Simulation summary

NbTiSi₄ (F222, #22)
functional: GGA-PBEsol
mean atomic volume: 14.1 Å³ per atom

(112̄0) ordered GeS₀.₅Te₀.₅ surface (R3m, #160), 6.0 Å thick film
functional: HSE06@PBE
theoretical E_g^dir: 1.094 eV

WSSe (P-3m1), sheet, 3 layers
functional: HSE06@PBE
remark: doubtful
conduction band minimum below the vacuum level: 3.93 eV

AlSc₃Ga₄P₈ (Fmm2, #42)
functional: PET-MAD-S 1.6 (machine-learned potential)
mean atomic volume: 22.4 Å³ per atom

In2Ga3As5 (Cm)
functional: GGA-PBEsol
lattice parameter a: 7.140 angstrom
b lattice parameter: 4.126 angstrom
c-axis length: 17.07 angstrom

BiSnSbTe₄, free-standing 2D crystal
functional: GGA-PBEsol
lattice parameter a: 4.321 angstrom
thickness t measured between outermost atomic centres: 11.08 angstrom

β-GaSe (P63/mmc), sheet, 1 layer
functional: PBE0@PBE
theoretical E_g^dir: 3.677 eV
experimental value: bulk GaSe (P63/mmc): smallest direct gap 1.97 eV (powder, diffuse reflectance)

P-gold(I) bromide, Zn incorporated on the Au sublattice, 1 of 16 replaced
functional: PBE+D3(BJ)
lattice parameter a: 4.157 angstrom
c-axis length: 12.63 angstrom
mean distance between the dopant and its 2 nearest neighbours: 2.705 angstrom
relative variation of the volume per atom: -0.144 %